[DFT-PBE] Cs2Zn3N2O (P6/mmm): energy of formation = 0.02 eV/atom
[DFT-PBEsol] ordered Zr0.5Ti0.5O2 (I-4m2), +0.5% [110] uniaxial strain: lattice constant a = 3.892 Å, lattice constant c = 10.13 Å, density = 4.396 g/cm³, mean distance to the nearest neighbour = 1.980 Å, shortest distance from O to its first shell of neighbours = 1.964 Å, longest distance from O to its first shell of neighbours = 2.169 Å; vs lab value: unstrained Zr0.5Ti0.5O2 (orthorhombic, Pbcn): density 5.15 g/cm³ (theoretical density from unit cell)
[Stillinger-Weber (force field)] ordered Hg0.25Zn0.75S0.5Te0.5 (P3m1), (0001) biaxial strain, ε = -0.5%: energy relative to the unstrained cell = 0.655 meV/atom, mean in-plane stress, positive in tension = -0.824 GPa
[DFT (LDA)] MgMnO2 (C2/m): largest spin moment on one atom = 4.277 μB
[DFT (r2SCAN)] CaMgHf2P4 (P4/mmm) (remark: doubtful): density of states within about 0.2 eV of the Fermi level = 0.194 states/eV per atom
[DFT-PBEsol] In2SeS, sheet (remark: doubtful): ionization energy = 6.27 eV
[DFT-PBE] Tl2BrI (P4/mmm): density = 7.047 g/cm³, mean distance to the nearest neighbour = 3.582 Å, lattice constant a = 4.175 Å, lattice constant c = 8.320 Å, mean distance from the Tl site to its 14 nearest neighbours = 3.852 Å
[GW (G₀W₀@PBE)] Hf3TiO8 (P-4m2), on the lattice of Hf3ZrO8: computed band gap = 3.82 eV
[DFT-PBE] NbNiAl2 (Fm-3m), at 4.5 GPa: volume = 14.2 Å³/atom
[MEAM (force field)] Fe6Co5Ni (Pmmm): bulk modulus = 210 GPa
[DFT-PBE] GeBiSbTe4 (C2/m), (001) biaxial strain, ε = +1%: energy relative to the unstrained cell = 1.302 meV/atom, mean in-plane stress, positive in tension = 0.680 GPa
[DFT-PBE] CaTi2SnS6 (P4/mmm): computed band gap = 0.00 eV
[MACE-MPA-0+D3(BJ) (machine-learned potential)] In4TeSeS2 (P3m1), +3% biaxial strain in the (0001) plane: volume = 31.1 Å³/atom
[PBE+D3] BeCl2 (Fm-3m): volume = 17.6 Å³/atom; vs lab value: BeCl2 (Ibam): volume 22.58 Å³/atom (diffraction)
[DFT (r2SCAN)] Mg3SSeTe (P3m1): elastic constant C33 = 80.52 GPa, elastic constant C44 = 13.46 GPa, Poisson's ratio (Hill average) = 0.342, longitudinal speed of sound in a polycrystal = 4.670 km/s, transverse speed of sound in a polycrystal = 2.289 km/s, elastic Debye temperature = 254.0 K
[PET-OMat-S (machine-learned potential)] ordered InP0.25As0.25Sb0.5 (P1): shear modulus (Hill average) = 22.21 GPa, Young's modulus (Hill average) = 56.90 GPa